{"formula": "MgSiN2 (magnesium silicon nitride)", "sg": "#187", "xc": "PET-OMat-S (machine-learned potential)", "ΔEf [eV atom⁻¹]": -0.52}
{"formula": "Ta2O5 (tantalum pentoxide)", "sg": "#65", "observed": "Ta2O5 (Pmmm): volume 12.73 Å³/atom (diffraction)", "xc": "DFT (PBEsol)", "average volume per atom [Å³ per atom]": 13.7}
{"formula": "PdIn", "sg": "Pm-3m", "observed": "formation enthalpy -122.8 kJ/mol (powder, 320 K, liquid-tin solution calorimetry)", "xc": "r2SCAN meta-GGA", "remark": "doubtful: it includes the strain energy of another functional's geometry", "ΔEf [eV atom⁻¹]": -0.57}
{"formula": "Hg2BiBr", "sg": "#166", "xc": "PBEsol+D3(BJ)", "electronic density of states near the Fermi level (within about 0.2 eV) [states/eV per atom]": 0.461, "average band velocity magnitude at EF [10⁵ m/s]": 5.867}